Simulation summary

intermetallic RuSn$_{4}$ [Ccce]
functional: DFT (PBEsol)
calculated band gap: 0.00 eV

lithium magnesium platinum antimonide LiMgPtSb [F$\bar{4}$3m], (1 1 0)-oriented surface, 9.1 Å thick film
functional: HSE06 hybrid DFT
calculated band gap: 0.00 eV

orthorhombic perovskite BaTiO$_{3}$
functional: r2SCAN meta-GGA
calculated band gap: 2.63 eV
experimental value: BaTiO3 (tetragonal, P4mm): band gap = 3.2 eV (approximate)

(0 0 1) intermetallic Ba$_{2}$Mg$_{2}$ScBi$_{4}$ surface [C2/m], 7.2 Å thick film
functional: HSE06 hybrid DFT
calculated band gap: 0.00 eV

nickel telluride NiTe [I4/m]
functional: mBEEF
calculated band gap: 0.00 eV

KTe [P63/mmc], (11-20) surface, 5.6 Å film
functional: HSE06 hybrid DFT
calculated band gap: 1.86 eV

scandium hafnium nitride ScHfN [P3m1], (11$\bar{2}$0)-oriented surface, 8.0 Å thick film
functional: optB88-vdW
calculated band gap: 0.00 eV

wurtsalt ZnZrN$_{2}$
functional: HISS
calculated band gap: 3.82 eV

tantalum tin oxide Ta$_{2}$SnO$_{6}$ [C2/m], (1 1 0)-oriented surface, 10.6 Å thick film
functional: HSE06 hybrid DFT
remark: doubtful: the cells may differ in a second way, such as a distortion that only some of them made, so their differences needn't come from the stated change
calculated band gap: 3.82 eV

molybdenum phosphide MoP [I4$_{1}$md], (1 1 0)-oriented surface, 4.5 Å thick film
functional: DFT (PBEsol)
calculated band gap: 0.00 eV
experimental value: bulk MoP (P-6m2): band gap = 0 eV (a metal, no gap)

(1 0 0) intermetallic YZn$_{2}$Ga$_{2}$ surface [P4/nmm], 4.1 Å thick film
functional: r2SCAN+SOC
calculated band gap: 0.00 eV

MgIrZn, (110) film, about 9 Å thick, with In for the outermost Mg
functional: HSE06 hybrid DFT
calculated band gap: 0.00 eV

intermetallic LaCoAl [P2$_{1}$/c]
functional: HSE06 hybrid DFT
calculated band gap: 0.00 eV

hafnium titanium aluminum nitride HfTi$_{2}$AlN [Cmcm], (1 1 0)-oriented surface, 6.0 Å thick film
functional: HSE06 hybrid DFT
calculated band gap: 0.00 eV

intermetallic Sr$_{2}$AuBi, thin film exposing the (110) face, approximately 8 Å thick, with As on the outermost Bi sites
functional: HSE12s+SOC
calculated band gap: 0.25 eV

AgIn$_{2}$PTe$_{2}$ [I$\bar{4}$m2]
functional: r2SCANh
calculated band gap: 0.73 eV

niobium chromium sulfide NbCrS$_{5}$ [P2$_{1}$/m], 2D sheet, layer count 2
functional: HSE06 hybrid DFT
calculated band gap: 0.00 eV

Ti3WNi2 [P4/mmm], (110) surface, 8.7 Å film
functional: HSE06 hybrid DFT
calculated band gap: 0.00 eV

chromium silicide Cr$_{3}$Si$_{4}$ [I4/mmm], (1 1 0)-oriented surface, 8.5 Å thick film
functional: HSE06 hybrid DFT
calculated band gap: 0.00 eV

B2 TaRu
functional: r2SCAN-L
calculated band gap: 0.00 eV

TaNi2Al [Fm-3m], (110) surface, 12.6 Å film
functional: HSE06 hybrid DFT
calculated band gap: 0.00 eV
experimental value: bulk TaNi2Al (Heusler, Fm-3m): band gap = 0 eV (a metal, no gap)

RbNaCdO2, (001) film, about 7 Å thick (on the ordered crystal's own axes)
functional: HISS
calculated band gap: 3.23 eV

intermetallic Hf$_{3}$PtCu$_{2}$Zn$_{3}$ [P$\bar{6}$2m]
functional: GAM
calculated band gap: 0.00 eV

FePt2Zn [P4/mmm], (110) surface, 3.9 Å film
functional: HSE06 hybrid DFT
calculated band gap: 0.00 eV

Au5Zn2Al2 [C2/m], (110) surface, 8.2 Å film
functional: rev-vdW-DF2
calculated band gap: 0.00 eV

strontium gold phosphide SrAuP [P6$_{3}$/mmc], (11$\bar{2}$0)-oriented surface, 8.6 Å thick film
functional: sX-LDA
calculated band gap: 0.68 eV

(1 0 0) ordered InAs$_{0.8}$Sb$_{0.2}$ surface [Imm2], 6.6 Å thick film
functional: HSE06 hybrid DFT
calculated band gap: 0.94 eV

Ba2Cu3BiO6 [P4/mmm], (101) surface, 11.0 Å film
functional: HSE06 hybrid DFT
calculated band gap: 0.00 eV

intermetallic Mg$_{5}$AgSn$_{4}$ [P4/mmm]
functional: OFR2
calculated band gap: 0.00 eV

(1 0 0) intermetallic AgCuNiSn surface [Ama2], 8.7 Å thick film
functional: HSE06 hybrid DFT
calculated band gap: 0.00 eV

(0 1 0) intermetallic Ir$_{3}$Co$_{4}$ surface [P$\bar{1}$], 10.4 Å thick film
functional: r2SCAN meta-GGA
calculated band gap: 0.00 eV

(1 1 0) intermetallic RuIr$_{4}$Co$_{3}$ surface [P4/mmm], 3.7 Å thick film
functional: HSE06 hybrid DFT
calculated band gap: 0.00 eV